First-principles data

At the SevenNet-l3i5 (machine-learned potential) level, the (101) surface of tetragonal Co2B (cobalt boride) [I4/mcm] (film 4.8 angstroms in thickness) shows a surface formation energy of 2.56 J m-2.

At the r2SCAN level, monoclinic ordered Si2.5Ge1.5C [Cm] shows a unit-cell parameter a of 11.72 Å, a length of lattice vector b of 3.569 Å and a length of lattice vector c of 8.848 Å.

According to LDA, a sheet of alpha-ZrNI [Pmmn] (2 layers) has a calculated band gap Eg of 1.21 eV.

At the HSE06@PBE level, the (100) surface of orthorhombic In2GaP3 (indium gallium phosphide) [Imm2] (film 8.1 angstroms in thickness) shows an ionization energy of 5.67 eV.

At the LDA level, trigonal ordered In0.5Ga0.5Sb [P3m1] shows a volume of 31.0 A^3/atom.

According to rSCAN, the (11-20) surface of Mg5S3Se2 [R3m] (8.2 Å film) has a conduction band minimum below the vacuum level of 3.12 eV.

According to MACE-MPA-0 (machine-learned potential), rhombohedral intermetallic Co2Ni2Cu [R-3m] has an elastic stiffness constant C44 of 77.46 GPa, a Poisson's ratio (Voigt–Reuss–Hill average) of 0.298, a polycrystalline longitudinal sound velocity of 6.007 km/s, a transverse acoustic velocity vT in polycrystalline form of 3.222 km/s and a ΘD (elastic) of 480.1 K.

According to mBJ, a neutral O interstitial in BAs [I-4m2] (under -0.8% of biaxial strain in the (001) plane, 32-atom cell) has a calculated largest energy gap near the Fermi level of 1.549 eV and a calculated highest occupied to lowest unoccupied eigenvalue gap of 1.549 eV. When undoped BAs (cubic (zinc blende), F-43m) is measured, the band gap is 1.82 eV (single crystal, 300 K, UV-visible absorption).